First-principles data

r²SCAN+rVV10 run on NaGaSn7 (P31) finished: computed band-gap energy = 0.58 eV
HSE06 run on K6Be4O19C6 (R-3, no. 148) finished: computed band-gap energy = 6.67 eV
HSEsol run on HgNa4S3 (Amm2, no. 38) finished: computed band-gap energy = 3.35 eV
r²SCAN+D4 run on Sb2Se2S (R-3m, no. 166) finished: computed band-gap energy = 0.19 eV; vs measured: Sb2Se2S (alloy, Pnma): band gap 1.25 eV (nanostructure, optical absorption)
HSE06 run on Mo2WBe3N6 (P3m1, no. 156) finished: computed band-gap energy = 1.62 eV
r²SCAN+rVV10 run on SnNbF6 (Immm) finished: computed band-gap energy = 2.70 eV
r2SCAN run on CuHg(SeO3)2 (P21/c) finished: computed band-gap energy = 1.72 eV
r2SCAN run on Ni9WTa2 (I4/mmm, no. 139) finished: computed band-gap energy = 0.00 eV
HSE06 run on FeGeO3(OH) (Cc) finished: computed band-gap energy = 3.53 eV
r²SCAN+U run on ScMnCdHoO6 (P-1, no. 2) (remark: 4f levels left out) finished: computed band-gap energy = 2.46 eV
r²SCAN+U run on IrTiF5 (P-1, no. 2) finished: computed band-gap energy = 0.24 eV
DD-r²SCANH run on Ca2B6O11 (dicalcium hexaborate) (P4bm, no. 100) finished: computed band-gap energy = 10.42 eV
r2SCAN run on alpha-bismuth trioxide (P21/c, no. 14) finished: computed band-gap energy = 2.73 eV; vs measured: band gap 2.85 eV (α, monoclinic)
r²SCAN+rVV10 run on PbF2 (lead difluoride) (Fm-3m, no. 225) finished: computed band-gap energy = 4.87 eV; vs measured: band gap 5.0 eV (cubic)
r²SCAN+U run on CuV2O6 (copper(II) metavanadate) (P-1, no. 2) finished: computed band-gap energy = 1.96 eV
r²SCAN+rVV10 run on ScCsO2 (I-42d, no. 122) finished: computed band-gap energy = 4.50 eV